formula & space group & case & method & remark & result & lab value \\
\hline
strontium rhodium nickel phosphide Sr2Rh4NiP3 & P-4m2 & biaxial ε_∥ = +2%, (100) plane & DFT-HSE06 & - & calculated electronic band gap 0.00 eV & - \\
LaCoNb2O7Br & P4/mmm & biaxial ε_∥ = -0.75%, (001) plane & TASK & - & net magnetic moment μ 0.25 μB per atom & - \\
YScN2 & C2/m & - & PET-MAD-S 1.6 (machine-learned potential) & - & bulk elastic modulus 161 GPa & - \\
Rb2TeO2F4 & I4/m & [100] axis strained uniaxially by -1.5% & GW (G0W0@r2SCAN) & - & calculated electronic band gap 7.48 eV & - \\
AuCu3-type UIn3 & - & - & DFT-r2SCAN & not the ground state & bulk elastic modulus 69 GPa & - \\
AlBAs2 & R3m & - & PET-MAD-S 1.6 (machine-learned potential) & - & volume per atom 18.2 Å³/atom & - \\
copper calcium telluride Cu3CaTe4 & P-43m & - & r2SCAN+rVV10 & - & calculated electronic band gap 0.00 eV & - \\
ruthenium nickel silicide RuNi4Si5 & Cmmm & - & DFT-r2SCAN & doubtful: it includes the strain energy of another functional's geometry & ΔH_f -0.28 eV per atom & - \\
YMn3Ga9 & C2/m & +3% uniaxial strain along [001] & DFT-r2SCAN & - & net magnetic moment μ 0.68 μB per atom & - \\
magnesium molybdenum sulfide MgMo5S8 & F-43m & - & DFT-PBEsol & - & aggregate compressional wave velocity V_P 6.011 km s⁻¹; v_t (polycrystal) 2.587 km s⁻¹; Θ_D (elastic) 331.5 K & - \\
ZrIrNiSn & R3m & - & DFT-HSE06 & - & calculated electronic band gap 0.00 eV & - \\
manganese iron lead silicide Mn4Fe2PbSi & P-4m2 & - & DFT-PBEsol & doubtful & volume per atom 12.1 Å³/atom & - \\
LiAgCuTaTe4 & P222 & - & GAM & doubtful: it includes the strain energy of another functional's geometry & ΔH_f -0.19 eV per atom & - \\
In2AlTeSe2 & Cm & biaxial ε_∥ = -1%, (001) plane & rev-vdW-DF2 & - & calculated minimum direct energy gap 0.709 eV & - \\
Y8AsPS4 & Amm2 & - & DFT-r2SCAN & - & theoretical density 4.828 g/cm^3; avg. NN distance r_NN 2.702 Å; length of lattice vector a 13.15 Å; b-axis length 3.890 Å; c-axis length 12.72 Å; mean distance between the Y site and its first-shell neighbors 2.814 Å & - \\
MgHfPtZn & P42/mmc & - & DFT-PBEsol & without LO-TO splitting & highest phonon wavenumber at q = 0 (without LO–TO splitting) 277 cm^-1 & - \\
Cd3Bi2S2Cl8 & C2/m & - & r2SCAN+D3(BJ) & - & hole effective mass m_h* harmonically averaged over directions 1.799 m_0 & - \\
Si2C3 & Imma & - & HSE06+D3(BJ) & - & volume per atom 10.5 Å³/atom & - \\
copper zinc silicide Cu2ZnSi2 & C2/m & using the Ag2ZnSi2 cell parameters & DFT-r2SCAN & - & avg. NN distance r_NN 2.548 Å; mean distance between the copper site and the 9 closest atoms 2.708 Å & - \\
tetradymite-type Bi2Se2Te & - & [0001] axis strained uniaxially by +3.6% & HSEsol & - & calculated minimum direct energy gap 1.486 eV; median optical excitation energy 2.921 eV & unstrained Bi2Se2Te (alloy, R-3m): band gap = 0.25 eV (ARPES at 10-80 K) \\
LaCrRh6 & P4/mmm & - & MACE-MPA-0 (machine-learned potential) & without LO-TO splitting & highest phonon wavenumber at q = 0 (without LO–TO splitting) 207 cm^-1 & - \\
ordered Mg0.375Zn0.625S & R3m & - & DFT-r2SCAN & - & volume per atom 20.6 Å³/atom & - \\
Ga4AlP3As2 & Imm2 & - & PET-OMAD-S (machine-learned potential) & - & ΔH_f -0.39 eV per atom & - \\
Ru2FeAl & Fm-3m & - & DFT (LDA) & not the ground state & elastic tensor component C12 194.2 GPa; elastic tensor component C44 162.6 GPa; highest spin moment of any atom 2.480 μ_B; spin-orbit-induced magnetic anisotropy energy (positive for an easy axis) 0.000 meV atom⁻¹; E_MCA/V (easy axis positive) 0.000 MJ/m³; orbital magnetic moment μ_L of the most magnetic species 0.080 μ_B & - \\
ordered Sn0.75Ge0.25 & I-42d & - & DFT-r2SCAN & - & D(E) averaged from about 0.2 eV below to about 0.2 eV above E_F 0.480 states/eV per atom & - \\
C18H10S4 & P-1 & - & rVV10 & - & volume per atom 11.9 Å³/atom & - \\
Hf2MnCo3 intermetallic & R-3m & -1.5% biaxial strain in (0001), no Poisson relaxation & DFT-r2SCAN & doubtful & orbital magnetic moment μ_L of the most magnetic species 0.005 μ_B; energy difference ΔE with respect to the unstrained lattice 8.284 meV atom⁻¹; mean in-plane normal stress in the tension-positive convention -6.531 GPa & - \\
Ni2In intermetallic & Fd-3m & - & RPA@r2SCAN & - & ΔH_f -0.05 eV per atom & - \\
TaNb5N6 & R3 & - & PET-OMat-S (machine-learned potential) & - & lowest ω_opt(Γ) (< 0 if imaginary) -57.01 cm^-1 & - \\
Si2H2Cl4 & P21/c & - & r2SCAN+D3(BJ) & - & mean distance between the Si site and its first-shell neighbors 1.473 Å & - \\
rocksaline MgWN2 & - & - & RPA@r2SCAN & - & ΔH_f -1.00 eV per atom & - \\
MnB4 & Pnnm & +2.25% uniaxial strain along [100] & DFT-PBEsol & - & D(E) averaged from about 0.2 eV below to about 0.2 eV above E_F 0.217 states/eV per atom; spin polarization P close to the Fermi level -4.88 %; highest spin moment of any atom 0.521 μ_B; energy difference ΔE with respect to the unstrained lattice 4.969 meV atom⁻¹; uniaxial tensile stress (negative in compression) 10.65 GPa & - \\